{"compound": "MgZn6Te7", "space_group": "#160", "method": "r2SCAN", "frequency of the lowest Γ-point optical mode (negative values denote imaginary frequencies) [cm-1]": 21.65, "orientation-averaged phonon thermal conductivity at room temperature [W/(m K)]": 13.32, "in-plane (⊥ c) lattice thermal conductivity at room temperature [W/(m K)]": 14.34, "c-axis lattice thermal conductivity at room temperature [W/(m K)]": 11.29, "lattice thermal conductivity (κxx + κyy + κzz)/3 at room temperature with one isotope per element [W/(m K)]": 13.82}
{"compound": "HfPt", "space_group": "#51", "method": "r2SCAN", "E_form [eV atom⁻¹]": -1.06, "observed": "HfPt (Cmcm): formation enthalpy -226 kJ/mol (experimental value quoted from Gachon et al.)"}
{"compound": "Cs2RbInI4", "space_group": "P2/m", "method": "PET-OMat-S+D3(BJ) (machine-learned potential)", "E_form [eV atom⁻¹]": -1.49}
{"compound": "Ca6S5Se", "space_group": "#12", "system": "-2% axial strain in the [100] direction", "method": "evGW0@r2SCAN", "calculated minimum direct band gap [eV]": 4.997}
{"compound": "zircon ScVO4", "method": "PET-OMat-S (machine-learned potential)", "mean atomic volume [Å3/atom]": 12.2, "observed": "volume 11.72 Å³/atom (diffraction)"}
{"compound": "CuZnHgBO4", "space_group": "#82", "method": "r2SCAN", "E_form [eV atom⁻¹]": -1.30}
{"compound": "Fr2TlGaCl6", "space_group": "#225", "method": "PBEsol", "mean atomic volume [Å3/atom]": 30.8}
{"compound": "Rb3BAs2", "space_group": "#15", "method": "r2SCAN", "εs": 8.3}
{"compound": "CsAsO3", "space_group": "#59", "method": "GW (G0W0 from HSE06)", "calculated bandgap [eV]": 6.26}
{"compound": "Pb2CdI6", "space_group": "#162", "method": "rev-vdW-DF2", "frequency of the lowest Γ-point optical mode (negative values denote imaginary frequencies) [cm-1]": 18.72}
{"compound": "Ba2In2O5", "space_group": "#12", "method": "SevenNet-l3i5 (machine-learned potential)", "remark": "without LO-TO splitting", "highest optical phonon frequency at Γ [cm-1]": 538}
{"compound": "rutile GeO2", "method": "rigid-ion Morse (force field)", "mean atomic volume [Å3/atom]": 9.4, "observed": "volume 9.22 Å³/atom (diffraction)"}
{"compound": "InGa4P3As2", "space_group": "#119", "method": "HSE06", "elastic constant C13 [GPa]": 54.98, "elastic constant C33 [GPa]": 123.8, "elastic constant C44 [GPa]": 58.10, "Poisson's ratio (Voigt–Reuss–Hill average)": 0.247, "calculated Vickers hardness (empirical relation) [GPa]": 7.114, "polycrystalline longitudinal sound velocity [km s⁻¹]": 5.447}
{"compound": "ScZnInO4", "space_group": "#74", "method": "PBEsol", "calculated minimum direct band gap [eV]": 2.478}
{"compound": "In3Ga3S3Te2Se", "space_group": "#157", "method": "r2SCAN+D3(BJ)", "mass per unit volume [g cm⁻³]": 4.963, "average nearest-neighbour interatomic distance [angstrom]": 2.544, "cell length a [angstrom]": 6.765, "lattice constant c [angstrom]": 8.308, "average distance from Se to its 3 nearest neighbors [angstrom]": 2.590, "average distance from Te to its 3 nearest neighbors [angstrom]": 2.769}
{"compound": "MgSc2HfO6", "space_group": "#146", "method": "LDA", "calculated minimum direct band gap [eV]": 4.514}
{"compound": "ordered SnS1.5Se0.5", "space_group": "#164", "method": "rVV10", "mean atomic volume [Å3/atom]": 24.5}
{"compound": "tetrataenite (NiFe)", "system": "(110) biaxial strain, ε = +0.5%", "method": "HSE06", "remark": "doubtful: it relaxed to a cell whose proportions differ from the given one's by over 8%", "density of states within about 0.2 eV of the Fermi energy [states/eV per atom]": 0.271, "spin polarization ratio near the Fermi energy [%]": -21.51, "maximum site-projected spin moment [Bohr magnetons]": 3.424, "energy difference ΔE with respect to the unstrained lattice [meV/atom]": 0.494, "average in-plane normal stress (+ tensile, − compressive) [GPa]": 1.283, "observed": "unstrained Fe0.5Ni0.5 (alloy, Fm-3m): ordered moment 2.54 μB (single crystal, for Fe, 300 K, disordered, neutron scattering)"}
{"compound": "B7NP6", "space_group": "#119", "system": "-3.6% axial strain in the [001] direction", "method": "r2SCAN", "energy difference ΔE with respect to the unstrained lattice [meV/atom]": 15.87, "uniaxial stress σ (positive in tension) [GPa]": -12.75}
{"compound": "CO2", "space_group": "#5", "system": "(001)-plane biaxial strain: -3%, cell clamped out of plane", "method": "PBEsol", "frequency of the lowest Γ-point optical mode (negative values denote imaginary frequencies) [cm-1]": 149.6, "⟨ε∞⟩": 2.824, "direction-averaged n(0)": 1.681, "observed": "unstrained CO2 (solid, Pa-3): refractive index 1.41 (at 589 nm)"}
{"compound": "SrCa2N2", "space_group": "#164", "method": "r2SCAN", "directionally averaged hole effective mass (harmonic mean) [m_e]": 1.475}
{"compound": "AlSbO4", "space_group": "P2/c", "system": "on the lattice of AlVO4", "method": "PBEsol", "εs": 10.8, "observed": "unstrained AlSbO4 (P42/mnm): static permittivity 6.3 (ceramic, at 4 GHz)"}
{"compound": "Ag2YInI6", "space_group": "#146", "method": "HSE06", "calculated bandgap [eV]": 2.79}
{"compound": "Ca8SnGeP2", "space_group": "I4/mmm", "method": "LDA (VWN)", "density of states within about 0.4 eV of the Fermi energy [states/eV per atom]": 0.418}